1. monoclinic ScLuGd2O6 (space group P2_1/c): DFT (PBE) net moment 1.40 μB/atom
2. Ag2ClBr (space group R-3m): DFT (PBE) lattice constant a 4.054 Å, lattice constant c 19.76 Å, density 5.864 g/cm³, mean distance to the nearest neighbour 2.845 Å, shortest distance between two atoms 2.828 Å
3. trigonal CGeSi6 (space group P3m1): DFT (PBEsol) density of states within about 0.4 eV of the Fermi level 0.112 states/eV per atom
4. monoclinic lutetium disilicate (1 1 0) (space group C2/m), 5.3-Å-thick slab: revPBE electron affinity 2.31 eV
5. α-quartz silicon dioxide (space group P3_121): DFT (PBEsol) volume 12.9 Å³/atom; vs measured: volume 12.58 Å³/atom (298 K, diffraction)
6. AlN (space group Fm-3m), (110) surface, 22.9 Å film: DFT (PBEsol) electron affinity 3.34 eV; vs measured: AlN (P63mc): electron affinity 1.9 eV
7. monoclinic SnNiCu2 (0 1 0) (space group P2_1/m), 6.4-Å-thick slab: r2SCAN meta-GGA density of states within about 0.2 eV of the Fermi level 0.490 states/eV per atom
8. cubic Zn3MgO4 (space group Pm-3m): vdW-DF-cx volume 9.8 Å³/atom
9. tetragonal Au2Ti (0 0 1) (space group I4/mmm), 16.9-Å-thick slab: WC density of states within about 0.2 eV of the Fermi level 0.918 states/eV per atom, spin polarisation near the Fermi level 17.68 %, largest spin moment on one atom 0.322 μB
10. monoclinic VNbAg6O8 (space group C2): PW91 calculated band gap 0.98 eV
11. monoclinic Ga8Te2Se5S (space group Pm), V_Se^{0} center (site 2 of 5), 32-atom supercell, referenced to the pure elements: PBE+D3(BJ) defect formation energy 3.06 eV
12. Cu2AlGaS4 (space group P-3m1), neutral Ga vacancy, 32-atom cell, from the pure elements: PBE+D3(BJ) (remark: doubtful: it includes the strain energy of another functional's geometry) defect formation energy 4.07 eV